Calculated properties

With HSE06 hybrid DFT, we obtain for CdBAsO5 (P3121) a cell volume per atom of 11.3 A^3/atom.

With TM, we obtain for Al3SbAs2 (P-3m1) (P-3m1 order with 33% unlike pairs) a cell volume per atom of 19.3 A^3/atom.

With rVV10, we obtain for NiPtO4 (P-3m1) (-1% uniaxial strain along [0001]) a cell volume per atom of 11.0 A^3/atom.

Calculations on tetragonal Mg4CoSTe4 (I-4) with PET-OMat-S (machine-learned potential) yield a cell volume per atom of 30.3 A^3/atom.

With PET-OMAD-S (machine-learned potential), we obtain for trigonal Hg2Be2SeTe3 (P3m1) a cell volume per atom of 26.6 A^3/atom.

Calculations on monoclinic Cu3Ni3Sn2 (Pm) (+1.2% biaxial strain in the (010) plane) with r2SCAN meta-GGA yield a cell volume per atom of 13.4 A^3/atom.

Calculations on ScNi2Sb (Fm-3m) with SevenNet-0 (machine-learned potential) yield a cell volume per atom of 15.1 A^3/atom.

With mBEEF, we obtain for LuCoGa5 (P4/mmm) a cell volume per atom of 16.3 A^3/atom.

With DFT (PBEsol), we obtain for BaSrAgBi (F-43m) (-2% biaxial strain in the (111) plane) a cell volume per atom of 32.5 A^3/atom.

With r²SCAN+D3(BJ), we obtain for tetragonal NOClF4 (I4cm) (at 0.5 GPa) a cell volume per atom of 13.4 A^3/atom.

Calculations on TiVN2 (R-3m) with MACE-MPA-0 (machine-learned potential) yield a cell volume per atom of 9.0 A^3/atom.

With r2SCAN meta-GGA, we obtain for orthorhombic PtSeO4 (Cmcm) (at 2.5 GPa) a cell volume per atom of 11.7 A^3/atom.

With PET-MAD-S 1.6 (machine-learned potential), we obtain for orthorhombic W4ReMo3Sn4 (Amm2) (-1.5% biaxial strain in the (100) plane) a cell volume per atom of 18.4 A^3/atom.

Calculations on cubic Mg2Ru2O7 (Fd-3m) with DFT (PBEsol) yield a cell volume per atom of 10.9 A^3/atom.

With BLYP+D3(BJ), we obtain for monoclinic ordered BBr1.5I1.5 (Pm) a cell volume per atom of 31.0 A^3/atom.

With DFT (PBEsol), we obtain for hexagonal Y3MnAl3SiGe (P-6) (no spin) a cell volume per atom of 18.7 A^3/atom.

Calculations on orthorhombic Fe5Al3 (Cmmm) (-0.75% uniaxial strain along [001]) with DFT-LDA yield a cell volume per atom of 10.7 A^3/atom.

Calculations on tetragonal LaCuAuGe2 (I-4m2) with r²SCAN+SOC yield a cell volume per atom of 19.5 A^3/atom.

With MEAM (force field), we obtain for rhombohedral Pt (platinum) (R-3m) (+2% biaxial strain in the (0001) plane) a cell volume per atom of 15.3 A^3/atom. As measured, unstrained Pt (Fm-3m) has a volume of 15.08 Å³/atom (diffraction).

With rigid-ion Morse (force field), we obtain for rhombohedral ZnSiO3 (zinc metasilicate) (R32) a cell volume per atom of 9.0 A^3/atom. Experiment gives ZnSiO3 (C2/c) a volume of 11.05 Å³/atom (diffraction).

With DFT (PBEsol), we obtain for triclinic Mg4Sn3GeAs8 (P1) (+2% uniaxial strain along [001]) a cell volume per atom of 27.0 A^3/atom.

With DFT (PBEsol), we obtain for DyAgCu4 (F-43m) (+1% biaxial strain in the (111) plane) a cell volume per atom of 14.6 A^3/atom.

Calculations on orthorhombic Sr4AgCu3 (Pmm2) with CHGNet 0.3.0 (machine-learned potential) yield a cell volume per atom of 29.6 A^3/atom.

With MS1, we obtain for B2 IrAl (Pm-3m) (+3% uniaxial strain along [110]) a cell volume per atom of 13.5 A^3/atom.

With DFT (PBEsol), we obtain for monoclinic Hf2V (C2/m) a cell volume per atom of 18.6 A^3/atom.

With DFT (PBEsol), we obtain for TaMnAu6 (C2/m) a cell volume per atom of 16.7 A^3/atom.

Calculations on rhombohedral La2YNi9 (R-3m) with DFT (PBEsol) yield a cell volume per atom of 14.3 A^3/atom.

With MACE-MPA-0 (machine-learned potential), we obtain for tetragonal BaLuCuFeO5 (P4mm) (remark: not the ground state) a cell volume per atom of 13.5 A^3/atom. Experiment gives it a volume of 12.58 Å³/atom (diffraction).

With PET-MAD-S 1.6 (machine-learned potential), we obtain for YScGa2N4 (I-4m2) a cell volume per atom of 11.5 A^3/atom.

Calculations on monoclinic TaMnSe5 (P2_1/m) (no spin) with r²SCAN+rVV10 yield a cell volume per atom of 20.7 A^3/atom.

With r2SCAN meta-GGA, we obtain for Ag2CuAl4 (R3m) a cell volume per atom of 15.6 A^3/atom.

With DFT (PBEsol), we obtain for Gd2S3-type Y2O3 (Pnma) (-0.8% biaxial strain in the (001) plane) a cell volume per atom of 12.4 A^3/atom. When unstrained Y2O3 (Ia-3) is measured, the volume is 14.87 Å³/atom (diffraction).